We ran r2SCAN+D3(BJ) on MoWS3Se (No. 31) and found that its volume per atom is 18.6 Å³/atom. We ran DFT-PBEsol on Ni4Ca7Sr (No. 1) and found that its volume per atom is 28.4 Å³/atom. When Ni5Pd3 (No. 65) is calculated with EAM (force field), the volume per atom is 12.6 Å³/atom. When Li2MgSiSTe3 (No. 8) is calculated with DFT (LDA), the volume per atom is 26.0 Å³/atom. When GaNi2Hf (No. 225) is calculated with DFT-r2SCAN, the volume per atom is 13.6 Å³/atom. As measured, GaNi2Hf (Fm-3m) has a volume of 13.81 Å³/atom (diffraction). When dimolybdenum carbide (No. 166) is calculated with DFT-r2SCAN, the volume per atom is 12.4 Å³/atom. When AuScBaSe3 (No. 11) is calculated with PET-MAD-S 1.6 (machine-learned potential), the volume per atom is 26.0 Å³/atom. We ran DFT-r2SCAN on H4NF-III and found that its volume per atom is 5.7 Å³/atom. When H4NF (P63mc) is measured, the volume is 10.17 Å³/atom (diffraction).